Q: What does PBE give for the (010) surface of orthorhombic Ag2O3 (silver oxide) (space group Fdd2, #43) (t_film = 6.4 Å)?
A: The ionization energy is 6.89 eV.

Q: What does HSE06@PBE give for a sheet of SnSSe (space group P3m1) (1 layer) (remark: doubtful)?
A: The ionization energy is 6.44 eV.

Task: estimate the PBE result for monoclinic GeSi2N4(010) surface (space group P2_1/m, #11) (t_film = 5.9 Å).
Answer: ionization energy 6.19 eV

Q: What does LDA give for the (010) surface of NaCdSb (space group Pnma) (4.7 Å film)?
A: The ionization energy is 4.07 eV.

In experiments on the (110) surface of GaP (F-43m), the ionisation energy is 5.95 eV ((110) face).
Q: What does PBE give for the (110) surface of GaP (gallium phosphide) (t_film = 9.7 Å)?
A: The ionization energy is 5.33 eV.

Q: What does PBE0@PBE give for 3C-SiC(110) surface (space group F-43m, #216) (hydrogen-terminated film, 6.2 Å thick)?
A: The ionization energy is 6.15 eV.

Q: What does PBE give for cubic ScN(001) surface (t_film = 13.5 Å)?
A: The ionization energy is 3.57 eV.

Task: estimate the PBE+D3(BJ) result for a freestanding sheet of trigonal HfSSe (space group P3m1, #156) (1 monolayer).
Answer: ionization energy 5.71 eV

Q: What does PBEsol give for ilmenite-type CdSnO3(0001) surface (t_film = 15.0 Å)?
A: The ionization energy is 6.41 eV.

Task: estimate the PBE0@PBE result for the (001) surface of orthorhombic HfO2 (hafnium oxide) (space group Pbca, #61) (t_film = 5.1 Å).
Answer: ionization energy 8.87 eV

Task: estimate the PBE result for the (001) surface of monoclinic GaAlS3 (gallium aluminum sulfide) (space group C2/m, #12) (t_film = 6.9 Å).
Answer: ionization energy 6.65 eV

Task: estimate the HSE06@PBE result for a freestanding sheet of monoclinic SnPtS2Se2 (space group P2/m, #10) (1 monolayer).
Answer: ionization energy 5.96 eV

Task: estimate the r2SCAN+rVV10 result for the (110) surface of GeSiO4 (space group I41md) (4.3 Å film).
Answer: ionization energy 9.08 eV

In experiments on MoS2 (2H monolayer, P63/mmc), the ionisation energy is 6.02 eV (monolayer, UPS).
Task: estimate the LDA result for a freestanding sheet of rhombohedral MoS2 (1 monolayer).
Answer: ionization energy 6.16 eV

Experiment gives LiF (Fm-3m) an ionisation energy of 12.3 eV (approximate; called work function, vacuum level to valence band top).
Q: What does MS2 give for the (001) surface of LiF (lithium fluoride) (t_film = 9.8 Å)?
A: The ionization energy is 7.88 eV.

Task: estimate the LAK result for the (10-10) surface of trigonal LuF3 (lutetium fluoride) (space group P-3m1, #164) (t_film = 13.4 Å).
Answer: ionization energy 9.52 eV